First-principles data

With HSE03+SOC, we obtain for MgTaAu<sub>2</sub> [Pmmm, no. 47] a calculated E<sub>g</sub> of 0.00 eV.

With MACE-MPA-0 (machine-learned potential), we obtain for Sr<sub>3</sub>Al<sub>2</sub>P<sub>4</sub> [C2/c, no. 15] an E<sub>f</sub> of -1.02 eV atom⁻¹.

Calculations on Sr<sub>2</sub>Sn [Fm-3m, no. 225] with RPA@r2SCAN yield an E<sub>f</sub> of -0.69 eV atom⁻¹.

With r²SCAN, we obtain for KAgAl2S4 [I-42m] (remark: doubtful) a m<sub>h</sub>* (harmonic average over directions) of 2.067 mₑ.

With GGA-PBEsol, we obtain for InSb<sub>2</sub>Te [P-1, no. 2] a B<sub>0</sub> of 45 GPa.

Calculations on Ti<sub>5</sub>NbC<sub>2</sub>N<sub>4</sub> [Amm2, no. 38] with MACE-MPA-0 (machine-learned potential) yield a B<sub>0</sub> of 233 GPa.

Calculations on HfSeHI [Cm, no. 8] with LDA yield a volume of 19.2 Å³ per atom.

With r²SCAN, we obtain for Y<sub>3</sub>Au<sub>2</sub>Ga [P4/mmm, no. 123] (uniaxially strained by -0.75% along [100]) (remark: without LO-TO splitting) an ω<sub>max</sub>(Γ) of 170 cm-1.

With r2SCAN+rVV10, we obtain for Ti<sub>2</sub>GaN [R-3m, no. 166] an E<sub>f</sub> of -1.33 eV atom⁻¹.

With HSE, we obtain for LiLaTe<sub>2</sub> [R-3m, no. 166] (remark: doubtful: it includes the strain energy of another functional's geometry) an E<sub>f</sub> of -1.58 eV atom⁻¹.

Calculations on rhombohedral Bi [R-3m, no. 166] (uniaxially strained by -1.5% along [1-100]) with HSE yield a volume of 35.9 Å³ per atom. When unstrained Bi (R-3m) is measured, the volume is 34.99 Å³/atom (4 K, diffraction).

With r²SCAN, we obtain for LiZrCu<sub>4</sub> [F-43m, no. 216] (applied [110]–[001] shear of +3%) an average nearest-neighbour interatomic distance of 2.550 Å, a d<sub>min</sub>(Cu–first shell) of 2.404 Å and a maximum distance from Cu to its first-shell neighbors of 2.493 Å.

With GGA-PBEsol, we obtain for In<sub>2</sub>TiO<sub>5</sub> [Cmcm, no. 63] a B<sub>0</sub> of 163 GPa.

Calculations on In4GaAs4P [Imm2] with HSE yield an E<sub>f</sub> of -0.36 eV atom⁻¹.

Calculations on MnRuNiGa [I-4m2] with HSE yield a near-Fermi-level density of states (DOS, window half-width ≈ 0.4 eV) of 0.296 states/eV per atom, a spin polarization near the Fermi level of 25.71 % and a highest spin moment of any atom of 3.975 μB.

Calculations on TlMgAlCl<sub>6</sub> [P312, no. 149] with HSE yield a lowest zone-centre optic mode frequency (negative when imaginary) of 38.82 cm-1.

With GGA-PBEsol, we obtain for Zn<sub>2</sub>CdC<sub>3</sub>N<sub>6</sub> [C2/m, no. 12] a polycrystalline shear wave velocity of 2.616 km/s and an elastic-constant Debye temperature T<sub>D</sub> of 392.0 K.

Calculations on Zn<sub>2</sub>Ge [Fm-3m, no. 225] with r²SCAN yield a lowest zone-centre optic mode frequency (negative when imaginary) of 128.9 cm-1.

With HSE, we obtain for SrNi<sub>2</sub>Si<sub>2</sub> [I4/mmm, no. 139] a volume of 16.9 Å³ per atom.

Calculations on Ba<sub>3</sub>CaIr<sub>2</sub>Ag<sub>2</sub>N<sub>2</sub> [Fmmm, no. 69] with LAK (remark: doubtful: it includes the strain energy of another functional's geometry) yield a formation energy referenced to the P4/mmm phases of Ba<sub>2</sub>IrAgN and Ca<sub>2</sub>IrAgN of 49.14 meV per atom.

With MN12-SX, we obtain for trigonal LiNbO<sub>3</sub> (biaxially strained by +1% in the (0001) plane) a calculated E<sub>g</sub> of 5.35 eV. In experiments on unstrained LiNbO3 (R3c), the optical gap is 3.8 eV (single crystal, onset of fundamental absorption, approximate).

Calculations on CrIrS [Cmcm, no. 63] with HSE06+D3(BJ) yield a calculated E<sub>g</sub> of 0.00 eV.

With r²SCAN, we obtain for AuAlTe2 [I-42d] a volume of 30.0 Å³ per atom.

Calculations on Bi<sub>2</sub>TiO<sub>5</sub> [Cmc2<sub>1</sub>, no. 36] with r²SCAN (remark: without LO-TO splitting) yield an ω<sub>max</sub>(Γ) of 866 cm-1.

With rVV10, we obtain for MgHfN2 [R-3m] (-0.5% uniaxial strain along [0001]) a calculated minimum direct band gap of 2.371 eV.

With QSGW, we obtain for H2HgF4 [C2/m] a calculated E<sub>g</sub> of 7.68 eV.

With GGA-PBEsol, we obtain for CsCuS [Cmcm, no. 63] (uniaxially strained by +1.2% along [010]) a lowest zone-centre optic mode frequency (negative when imaginary) of 34.17 cm-1, a mean high-frequency relative permittivity of 4.396 and an orientationally averaged refractive index in the long-wavelength limit of 2.097.

Calculations on SrRuHgH<sub>6</sub> [R3m, no. 160] with PET-OMat-S+D3(BJ) (machine-learned potential) (remark: without LO-TO splitting) yield an ω<sub>max</sub>(Γ) of 1832 cm-1.

With GGA-PBEsol, we obtain for rhombohedral KNbO<sub>3</sub> (applied [11-20]–[1-100] shear of +4.5%) a strain energy of 5.798 meV per atom and a shear stress τ of 3.240 GPa.

Calculations on HfZr<sub>2</sub>Cu [P4/mmm, no. 123] (biaxially strained by +1.6% in the (001) plane) with LDA (remark: without LO-TO splitting) yield an ω<sub>max</sub>(Γ) of 185 cm-1.

With AM05, we obtain for CdSiF<sub>6</sub> [Fm-3m, no. 225] (remark: without LO-TO splitting) an ω<sub>max</sub>(Γ) of 701 cm-1.

Calculations on Ba2Cu2CoO2Se2 [I4/mmm] with LDA yield a near-Fermi-level density of states (DOS, window half-width ≈ 0.2 eV) of 0.602 states/eV per atom, a spin polarization near the Fermi level of -72.68 % and a highest spin moment of any atom of 1.919 μB.